Calculated properties

With r2SCAN, we obtain for Hf6CCl12 (#148) (remark: with a line 69% as strong at 162 cm⁻¹) a position of the strongest Raman peak above 50 cm⁻¹ of 190 cm^-1.

With r2SCAN+U, we obtain for delafossite CuScO2 (#166) a position of the strongest Raman peak above 50 cm⁻¹ of 392 cm^-1, an absolute Raman efficiency of the dominant line at wavenumbers greater than 50 cm⁻¹ of 182.0 10⁻⁹ per cm and steradian, a Raman efficiency summed over all non-longitudinal modes above 50 cm⁻¹ of 295.7 10⁻⁹ per cm and steradian, an area of the dominant Raman line normalised to that of the whole spectrum of 62 % and a highest zone-centre vibrational wavenumber excluding the longitudinal-optical (LO) shift of 693 cm^-1.

With r2SCAN, we obtain for K3Pb5ThF17 (#1) (remark: with a line 79% as strong at 457 cm⁻¹) a position of the strongest Raman peak above 50 cm⁻¹ of 287 cm^-1.

Calculations on delafossite LaCuO2 with r2SCAN+U yield a position of the strongest Raman peak above 50 cm⁻¹ of 302 cm^-1, an absolute Raman efficiency of the dominant line at wavenumbers greater than 50 cm⁻¹ of 316.7 10⁻⁹ per cm and steradian, a Raman efficiency summed over all non-longitudinal modes above 50 cm⁻¹ of 346.7 10⁻⁹ per cm and steradian, an area of the dominant Raman line normalised to that of the whole spectrum of 91 % and a highest zone-centre vibrational wavenumber excluding the longitudinal-optical (LO) shift of 637 cm^-1. In experiments on it, the highest zone-centre phonon is 652 cm⁻¹ (3-layer polytype, powder, Raman).